First-principles data

We ran GGA-PBE on the barium strontium titanium oxide BaSrTi2O6 (space group Fm-3m) (ε_biax = +3% in the (111) plane, all other strains zero) and found that its ⟨dNN⟩ is 2.198 Å, its shortest Ba–X distance (X in the first shell) is 2.849 Å and its d_max from Ba to its first coordination shell is 2.905 Å.
We ran SevenNet-l3i5 (machine-learned potential) on the manganese aluminum nitride MnAl3N (space group P4/mmm) (remark: doubtful: it relaxed to a cell whose proportions differ from the given one's by over 8%) and found that its lowest Γ-point phonon frequency excluding acoustic modes (imaginary reported as negative) is -82.28 1/cm.
When WNbS2Se2 (space group P3m1) is calculated with PBE+D3(BJ), the density of states N(E) averaged over approximately EF ± 0.2 eV is 0.465 states/eV per atom.
When Mg6S4SeTe (space group P3m1) is calculated with SevenNet-0 (machine-learned potential), the formation enthalpy is -1.3 eV per atom.
When AsF5 (space group I4/m) (+1% biaxial strain in the (001) plane) is calculated with DFT-LDA, the volume per atom is 12 Å^3/atom. Experiment gives unstrained AsF5 (P63/mmc) a volume of 15.42 Å³/atom (diffraction).
When HfAu2 (space group I4/mmm) (at 8 GPa) is calculated with MACE-MPA-0 (machine-learned potential) (remark: without LO-TO splitting), the highest-frequency Γ mode without LO–TO splitting is 160 1/cm.
We ran GGA-PBE on an atomically thin sheet of Pt3Ge5S3Se5 and found that its ⟨dNN⟩ is 2.463 Å, its thickness d from the bottommost to the topmost atom is 7.969 Å, its a is 3.752 Å, its cell parameter along the b axis is 8.760 Å and its ⟨dNN⟩ (Pt site, 3-fold coordination) is 2.494 Å.
When FeCrBAs (space group Pmn21) is calculated with GGA-PBE, the formation enthalpy is 0.1 eV per atom.
We ran revPBE+D3(BJ) on AlBN2 (space group P-3m1) (remark: doubtful: it relaxed to a cell whose proportions differ from the given one's by over 8%) and found that its directional harmonic mean hole mass ⟨1/mh*⟩⁻¹ is 2.433 m₀.
We ran LAK on ordered InSe0.5S0.5 (space group P-3m1) (remark: doubtful: it includes the strain energy of another functional's geometry) and found that its formation enthalpy is -0.8 eV per atom.
We ran DFT-LDA on Ag3LiH4F8 (space group R-3m) (at 1.5 GPa) and found that its theoretical min. direct gap is 1.576 eV.
When the lithium niobium bismuth oxide Li2NbBiO6 (space group R3) is calculated with GGA-PBE, the a is 5.404 Å, the lattice constant c is 14.59 Å, the mass density is 5.558 g/cm3 and the ⟨dNN⟩ is 2.031 Å.
We ran GGA-PBE on ordered Mg0.5Zn0.5O (space group Cm) (applied [100]–[010] shear of +4.5%) and found that its total energy per atom referenced to zero strain is 3.357 meV/atom and its σ_shear is 1.946 GPa.
We ran PET-OMAD-S (machine-learned potential) on the tantalum vanadium carbide Ta3VC4 (space group P21/m) and found that its lowest Γ-point phonon frequency excluding acoustic modes (imaginary reported as negative) is 83.65 1/cm.
When α-cristobalite GeO2 (ε_[110] = -0.5%, uniaxial) is calculated with SevenNet-0 (machine-learned potential), the total energy per atom referenced to zero strain is 0.037 meV/atom and the uniaxial stress (tension positive) is -0.150 GPa.
When rock-salt GeC (space group Fm-3m) is calculated with r²SCAN, the a is 4.345 Å, the mass density is 6.851 g/cm3 and the ⟨dNN⟩ is 2.173 Å.
We ran r²SCAN+D3(BJ) on ordered HgCl0.5I0.5 (space group I4mm) (ε_[110] = +3%, uniaxial) and found that its volume per atom is 33 Å^3/atom.
We ran MACE-MPA-0 (machine-learned potential) on HgCd3Se2Te2 (space group Pmm2) and found that its lowest Γ-point phonon frequency excluding acoustic modes (imaginary reported as negative) is 25.09 1/cm.
When ordered Cd0.75Zn0.25Se (space group Pm) (at 2 GPa) is calculated with CHGNet 0.3.0 (machine-learned potential), the volume per atom is 27 Å^3/atom.
We ran PBEsol0 on CuPt-ordered Ga0.5Al0.5As (ε_[0001] = -1.5%, uniaxial) (remark: doubtful: the k-mesh, or the interpolation on it, may be too coarse) and found that its theoretical min. direct gap is 2.126 eV.
We ran r²SCAN on the palladium cobalt silicide Pd3Co5Si8 (space group Cm) and found that its density of states N(E) averaged over approximately EF ± 0.4 eV is 0.255 states/eV per atom.
We ran rVV10 on ordered Al0.5Ga0.5 (space group P4/mmm) (at 4 GPa) (remark: without LO-TO splitting) and found that its highest-frequency Γ mode without LO–TO splitting is 254 1/cm.
We ran GGA-PBEsol on the cesium thallium fluoride CsTlF2 (space group P4/mmm) and found that its mass density is 6.556 g/cm3, its ⟨dNN⟩ is 2.868 Å, its a is 4.071 Å, its lattice constant c is 5.736 Å and its ⟨dNN⟩ (Tl site, 6-fold coordination) is 2.875 Å.
When ReMoS2Te2 (space group P-6m2) is calculated with DFT-LDA, the volume per atom is 20 Å^3/atom.